Calculated properties

formula; space group; system; theory; remark; result; observed
strontium niobium zirconium oxide (Sr3NbZr2O9); #123; -; PBE; doubtful; electronic density of states near the Fermi level (within about 0.4 eV) 0.156 states/eV per atom; -
Au3Pd5Sn8; Pm; -; r²SCAN+SOC; -; electronic density of states near the Fermi level (within about 0.4 eV) 0.358 states/eV per atom; -
C14 Laves phase TiFe2; #194; -; LAK; doubtful; "electronic density of states near the Fermi level (within about 0.4 eV) 0.549 states/eV per atom; spin polarization near E_F -2.25 %; max. atomic spin moment m_s 2.436 Bohr magnetons"; ordered moment = 1.4 μB (for Fe, the largest, on the 6h site, at 4 K)
TaNb6C7; R-3m; +1% uniaxial strain along [11-20]; PBE; -; "electronic density of states near the Fermi level (within about 0.4 eV) 0.373 states/eV per atom; strain energy 1.548 meV/atom; uniaxial tensile stress (negative in compression) 4.473 GPa"; -
Co3Bi2P2; C2/m; -; PBE; -; electronic density of states near the Fermi level (within about 0.4 eV) 0.870 states/eV per atom; -
iron zinc mercury antimonide (Fe2ZnHgSb4); #164; -; PBEsol; -; "electronic density of states near the Fermi level (within about 0.4 eV) 0.797 states/eV per atom; spin polarization near E_F -47.60 %; max. atomic spin moment m_s 1.277 Bohr magnetons"; -
hafnium niobium titanium oxide (HfNbTi2O8); #35; -; PBE; doubtful; "electronic density of states near the Fermi level (within about 0.4 eV) 0.340 states/eV per atom; spin polarization near E_F 51.40 %"; -
Cr6PAs5; #155; -; PBE; -; "electronic density of states near the Fermi level (within about 0.4 eV) 0.669 states/eV per atom; spin polarization near E_F 21.03 %; max. atomic spin moment m_s 2.225 Bohr magnetons"; -
copper indium aluminum oxide (CuIn2Al3O8); #8; (001) in-plane biaxial strain of -0.5%; LDA; -; "electronic density of states near the Fermi level (within about 0.4 eV) 0.101 states/eV per atom; strain energy 0.518 meV/atom; average in-plane stress (σ_xx + σ_yy)/2 (tensile > 0) -1.344 GPa"; -
V2Hf2S7Se; #156; -; PBE+D3(BJ); -; "electronic density of states near the Fermi level (within about 0.4 eV) 0.397 states/eV per atom; spin polarization near E_F 67.62 %; max. atomic spin moment m_s 1.047 Bohr magnetons"; -
PtNi7Si8; Cm; at 7.5 GPa; rev-vdW-DF2; -; electronic density of states near the Fermi level (within about 0.4 eV) 0.274 states/eV per atom; -
HfTa2C3; P-3m1; -; rSCAN; -; electronic density of states near the Fermi level (within about 0.4 eV) 0.269 states/eV per atom; -
intermetallic MnCoNi; #107; -; LDA; -; "electronic density of states near the Fermi level (within about 0.4 eV) 1.306 states/eV per atom; max. atomic spin moment m_s 1.869 Bohr magnetons"; -
intermetallic Fe9Co5Ni2; #123; uniaxial [100] strain of -1.2%; PBEsol; -; "electronic density of states near the Fermi level (within about 0.4 eV) 0.942 states/eV per atom; spin polarization near E_F -60.20 %; max. atomic spin moment m_s 2.686 Bohr magnetons; strain energy 0.662 meV/atom; uniaxial tensile stress (negative in compression) -1.320 GPa"; -
HfWO4; Pc; +2.25% shear strain between [001] and [010]; PBEsol; doubtful: the average over energy may be far from the value at the Fermi level itself, and can even change the other way; electronic density of states near the Fermi level (within about 0.4 eV) 0.341 states/eV per atom; -
cobalt ruthenium silicide (CoRu3Si8); #166; at the lattice parameters of CoNi3Si8; LDA; -; electronic density of states near the Fermi level (within about 0.4 eV) 0.478 states/eV per atom; -
TiVO4; Pmmm; -1% biaxial strain in the (001) plane; PBEsol; -; "electronic density of states near the Fermi level (within about 0.4 eV) 0.390 states/eV per atom; spin polarization near E_F 84.42 %; max. atomic spin moment m_s 0.985 Bohr magnetons"; -
W3ReS8; Pmm2; -2.4% uniaxial strain along [001]; GFN1-xTB (tight binding); doubtful: it relaxed to a cell whose proportions differ from the given one's by over 8%; "electronic density of states near the Fermi level (within about 0.4 eV) 0.199 states/eV per atom; strain energy 4.767 meV/atom; uniaxial tensile stress (negative in compression) -3.710 GPa"; -
TaSiC2; #156; (0001) in-plane biaxial strain of -1.2%; PBEsol; -; "electronic density of states near the Fermi level (within about 0.4 eV) 0.297 states/eV per atom; strain energy 5.026 meV/atom; average in-plane stress (σ_xx + σ_yy)/2 (tensile > 0) -5.452 GPa"; -
MnFePtNi; Pmmm; -; LDA; -; "electronic density of states near the Fermi level (within about 0.4 eV) 0.972 states/eV per atom; max. atomic spin moment m_s 3.033 Bohr magnetons"; -
Ti3SiSe8; #12; (100) in-plane biaxial strain of -0.8%; GFN1-xTB (tight binding); -; "electronic density of states near the Fermi level (within about 0.4 eV) 1.124 states/eV per atom; strain energy 0.653 meV/atom; average in-plane stress (σ_xx + σ_yy)/2 (tensile > 0) -1.264 GPa"; -
Ti2CuNiAl8; P4/mmm; -; PBE; -; "electronic density of states near the Fermi level (within about 0.4 eV) 0.774 states/eV per atom; spin polarization near E_F -5.92 %; max. atomic spin moment m_s 0.223 Bohr magnetons"; -
intermetallic IrCo2Cu2Al10; #99; (001)-plane biaxial strain: +3%, cell clamped out of plane; PBEsol; -; "electronic density of states near the Fermi level (within about 0.4 eV) 0.460 states/eV per atom; strain energy 19.94 meV/atom"; -
nickel digermanide; #64; (001) in-plane biaxial strain of -2%; PBEsol; -; "electronic density of states near the Fermi level (within about 0.4 eV) 0.355 states/eV per atom; average in-plane stress (σ_xx + σ_yy)/2 (tensile > 0) -4.983 GPa"; -
WMoS3O; Imma; -; PBEsol; -; electronic density of states near the Fermi level (within about 0.4 eV) 0.586 states/eV per atom; -
tin antimonide (Sn3Sb4); #220; at p = 20 GPa; PBEsol; -; electronic density of states near the Fermi level (within about 0.4 eV) 0.518 states/eV per atom; -
tantalum aluminum carbide (Ta3Al3C5); #194; uniaxial [1-100] strain of +0.5%; PBEsol; -; "electronic density of states near the Fermi level (within about 0.4 eV) 0.260 states/eV per atom; strain energy 0.211 meV/atom; uniaxial tensile stress (negative in compression) 1.819 GPa"; -
IrPtSi2; Pmm2; -; PBE; -; electronic density of states near the Fermi level (within about 0.4 eV) 0.337 states/eV per atom; -
zirconium cobalt germanide (ZrCo6Ge6); #191; (11-20) in-plane biaxial strain of +1.6%; PBE+SOC; -; electronic density of states near the Fermi level (within about 0.4 eV) 0.727 states/eV per atom; -
intermetallic Fe2In; #65; -; revPBE; not the ground state; "electronic density of states near the Fermi level (within about 0.4 eV) 0.805 states/eV per atom; max. atomic spin moment m_s 2.213 Bohr magnetons"; -
tantalum niobium carbide (TaNbC); #6; -; PBEsol; -; electronic density of states near the Fermi level (within about 0.4 eV) 0.391 states/eV per atom; -
TiNb7N8; Pmmm; -; PBEsol; -; electronic density of states near the Fermi level (within about 0.4 eV) 0.467 states/eV per atom; -